Pd3CoAg2 in P4/mmm
functional: PBEsol
magnetic moment per atom: 0.42 μB/atom

SnZrSe$_{4}$ in I-4, with the lattice vectors of SnGeSe$_{4}$
functional: DD-r2SCANH
theoretical energy band gap: 2.12 eV

rutile tin dioxide in P4$_{2}$/mnm, [001] axis strained uniaxially by +2.4%
functional: mBEEF
volume per atom: 12.3 A^3/atom
experimental value: unstrained SnO2 (P42/mnm): volume 11.92 Å³/atom (diffraction)

CaGa$_{2}$As$_{2}$O$_{7}$ in R32
functional: r²SCAN
remark: doubtful
harmonic mean of the directional hole effective masses: 3.146 mₑ

Co$_{3}$Al in I4/mmm
functional: rev-vdW-DF2
density of states within about 0.4 eV of the Fermi energy: 1.198 states/eV per atom
spin polarisation in the vicinity of the Fermi level: -63.46 %
highest spin moment of any atom: 1.616 Bohr magnetons

MnGa2 in P6/mmm
functional: rSCAN
remark: doubtful: it includes the strain energy of another functional's geometry
formation energy from the elements: -0.01 eV per atom

Mg$_{6}$SO$_{3}$Se$_{2}$ in P1, external pressure of 6 GPa
functional: r²SCAN
maximum first-shell bond length around sulfur: 2.479 Å
volumetric strain: -14.43 %

IrB$_{4}$ in R-3m
functional: r²SCAN
formation energy from the elements: 0.07 eV per atom

MgCd$_{4}$Se$_{3}$Te$_{2}$ in R3m
functional: r²SCAN
wavenumber of the lowest-lying optical phonon at the Brillouin zone centre (negative if imaginary): 22.00 cm⁻¹
lattice thermal conductivity at 300 K, averaged over x, y and z: 4.776 W/m-K
κ$_{L}$ (⊥ c, 300 K): 5.292 W/m-K
κ$_{l}$,avg (300 K, no isotope scattering): 4.871 W/m-K

K$_{4}$Li$_{4}$Te$_{3}$Se in Pm
functional: PBEsol
ε$_{∞}$ (isotropic average): 4.712
static refractive index n(0) averaged over directions: 2.171

BeCu$_{2}$SnSe$_{4}$ in I-4
functional: LDA
formation energy from the elements: -0.39 eV per atom

RuCu$_{3}$ in Pm-3m
functional: r²SCAN
density ρ: 9.977 g/cm3
average nearest-neighbour interatomic distance: 2.580 Å
lattice parameter a: 3.648 Å
mean distance between the ruthenium site and the 12 closest atoms: 2.580 Å

cubic boron arsenide, shear strain of +5.4% between the [110] and [001] directions
functional: r²SCAN
elastic strain energy: 19.64 meV per atom
tangential stress: 8.492 GPa

LaScPt$_{2}$ in Amm2, with the lattice vectors of LaYPt$_{2}$
functional: r2SCAN+SOC
density of states within about 0.2 eV of the Fermi energy: 0.689 states/eV per atom
average Fermi velocity: 3.776 10⁵ m/s

Nb$_{2}$Al$_{3}$ in Fdd2
functional: SOGGA
remark: doubtful: it includes the strain energy of another functional's geometry
formation energy from the elements: -0.31 eV per atom

TaSe$_{2}$H in R3m
functional: SOGGA11-X
theoretical E$_{g}$^dir: 4.280 eV

HfTiSn2C4 in P3m1
functional: PBEsol
elastic constant C$_{13}$: 84.37 GPa
elastic constant C$_{33}$: 261.4 GPa
elastic constant C$_{44}$: 36.50 GPa
polycrystalline Poisson's ratio ν (Hill average): 0.329
aggregate compressional wave velocity V$_{P}$: 5.638 km s⁻¹
isotropic aggregate V$_{S}$: 2.849 km s⁻¹

CdSiPBi in I2$_{1}$2$_{1}$2$_{1}$, [010] axis strained uniaxially by +2.4%
functional: r²SCAN
lattice parameter a: 5.836 Å
unit-cell edge length b: 6.405 Å
unit cell dimension c: 11.50 Å
density ρ: 5.880 g/cm3
average nearest-neighbour interatomic distance: 2.482 Å
shortest Cd–neighbor distance in the first coordination shell: 2.668 Å

ZrSnSe$_{2}$Te$_{2}$ in Pm
functional: LDA
density of states within about 0.4 eV of the Fermi energy: 0.385 states/eV per atom

HgZn$_{3}$Se$_{2}$Te$_{2}$ in P3m1
functional: SevenNet-0+D3(BJ) (machine-learned potential)
formation energy from the elements: -0.41 eV per atom

Y$_{3}$Ru$_{2}$Au in P4/mmm, [100] axis strained uniaxially by +3%
functional: r²SCAN
density of states within about 0.2 eV of the Fermi energy: 0.498 states/eV per atom
uniaxial tensile stress (negative in compression): 3.607 GPa

Mg$_{3}$ZnSe$_{4}$ in R-3m
functional: PBEsol
formation energy from the elements: -1.04 eV per atom

LiYSSe in R3m
functional: MS1
harmonic mean of the directional hole effective masses: 0.898 mₑ

Nb$_{4}$Al$_{3}$ in P6/mmm
functional: TM
formation energy from the elements: -0.30 eV per atom